In2GaAl2Sb5 (Cm), -1.5% biaxial strain in the (001) plane | vdW-DF2 | mean atomic volume: 35.3 Å³/atom
titanium palladium germanide TiPdGe₂ (#31) | AM05 | mean atomic volume: 15.6 Å³/atom
NaZnF3 (Pnma), -3% biaxial strain in the (001) plane | GGA-PBEsol | electron band mass: 0.48 m_e
delafossite copper indium oxide | SevenNet-l3i5 (machine-learned potential) (remark: without LO-TO splitting) | highest optical phonon frequency at Γ: 618 cm^-1; vs expt.: highest zone-centre phonon 678 cm⁻¹ (3-layer polytype, powder, Raman)
lanthanum scandium sulfide LaScS₃ (#62) | GGA-PBEsol | unit-cell edge length a: 7.158 angstrom | cell length b: 9.513 angstrom | unit cell dimension c: 6.457 angstrom | ρ_calc: 4.230 g/cc | avg. NN distance r_NN: 2.586 angstrom | d_min(La–first shell): 2.842 angstrom
HgI (mercurous iodide) (#216) | DFT-LDA (remark: doubtful: it includes the strain energy of another functional's geometry) | formation enthalpy: -0.11 eV per atom; vs expt.: HgI (tetragonal, I4/mmm): formation enthalpy -59.5 kJ/mol (298 K)
Mg₂PI (#156) | SCAN | electron band mass: 0.35 m_e
Sn3GeSi2N8 (C2), +0.8% uniaxial strain along [010] | GGA-PBE | electron band mass: 0.19 m_e
magnesium cadmium copper oxide MgCdCu₂O₄ (#156) | GGA-PBE | ρ_calc: 5.208 g/cc | avg. NN distance r_NN: 2.017 angstrom | unit-cell edge length a: 3.331 angstrom | unit cell dimension c: 21.76 angstrom | mean distance between the copper site and the 4 closest atoms: 1.994 angstrom
intermetallic Co₃Au₃Sn₂ (#166) | vdW-DF-cx (remark: doubtful: it includes the strain energy of another functional's geometry) | formation enthalpy: 0.25 eV per atom
Sc2TaVO8 (I-4) | r²SCAN | formation enthalpy: -3.27 eV per atom
alpha-tin monoxide | r2SCAN+rVV10 (remark: without LO-TO splitting) | highest optical phonon frequency at Γ: 479 cm^-1
L12 Pd₃V | RPBE (remark: not the ground state) | magnetization M: 0.33 μ_B/atom
tantalum tungsten carbide Ta₃WC₄ (#12) | GGA-PBE | mean atomic volume: 11.0 Å³/atom
half-Heusler BiCoZr | GW (G0W0@PBEsol) | theoretical energy band gap: 1.15 eV
strontium vanadium chromium oxide Sr₄VCr₆O₁₆ (#44) | PBE+U | formation enthalpy: -2.40 eV per atom
lonsdaleite (carbon), ε_biax = +0.8% in the (0001) plane | RPBE | mean atomic volume: 5.9 Å³/atom; vs expt.: unstrained C (P63/mmc): volume 5.66 Å³/atom (diffraction)
CoPtFe (P3m1) | PET-OMat-S (machine-learned potential) | mean atomic volume: 13.1 Å³/atom
cubic Laves phase Pd₂Sr (#227) | revPBE | theoretical energy band gap: 0.00 eV
Mg3Zn5Te8 (Pm) | GGA-PBEsol | mean atomic volume: 29.9 Å³/atom
HfO₂ (hafnium oxide) (#12), (100)-plane biaxial strain: +1.6%, cell clamped out of plane | r²SCAN (remark: doubtful) | directionally averaged hole effective mass (harmonic mean): 5.202 m_e
layered lithium nickel oxide (#166), ε_biax = +1.5% in the (0001) plane | revPBE | theoretical energy band gap: 0.00 eV; vs expt.: unstrained LiNiO2 (R-3m): band gap 0.4 eV (powder)
PtSe₂ (platinum diselenide), free-standing 2D crystal | SevenNet-0 (machine-learned potential) | lowest optical phonon frequency at Γ (imaginary shown as negative): 112.8 cm^-1
TaSi₅C₃Ge₃ (#6) | GGA-PBEsol | density of states N(E) averaged over approximately E_F ± 0.4 eV: 0.306 states/eV per atom
Nb (niobium) | GFN1-xTB (tight binding) | VRH shear modulus G: 36.04 GPa | E_VRH: 96.43 GPa | C11: 140.9 GPa | C12: 78.17 GPa | C44: 39.55 GPa; vs expt.: shear modulus 37.5 GPa (bcc, polycrystal, 298 K, commercial purity), Young's modulus 100 GPa (bcc), C11 245 GPa (single crystal, 298 K), C12 138.7 GPa (single crystal, 300 K), C44 28.4 GPa (single crystal, 298 K)
cubic ZrO2 (Fm-3m), at 4 GPa | GGA-PBEsol | lowest optical phonon frequency at Γ (imaginary shown as negative): 264.7 cm^-1
HfSi₂GeO₈ (#2) | r²SCAN | directionally averaged hole effective mass (harmonic mean): 1.566 m_e
intermetallic WPt (#123), [110] axis strained uniaxially by -3% | PET-OMat-S (machine-learned potential) | total energy per atom referenced to zero strain: 8.361 meV atom⁻¹ | applied uniaxial stress (σ > 0 for tension): -5.621 GPa
indium gallium aluminum nitride In₂GaAlN₄ (#156), ε_biax = +0.5% in the (0001) plane | HSE06@PBE | theoretical energy band gap: 1.52 eV
L10 PdCo, ε_biax = +2% in the (001) plane | MACE-MPA-0 (machine-learned potential) | mean atomic volume: 13.7 Å³/atom
wurtzite CdTe (P63mc) | Stillinger-Weber (force field) | mean atomic volume: 34.0 Å³/atom; vs expt.: CdTe (F-43m): volume 34.01 Å³/atom (diffraction)
In₂PSb (#115) | DFT-LDA | mean atomic volume: 29.1 Å³/atom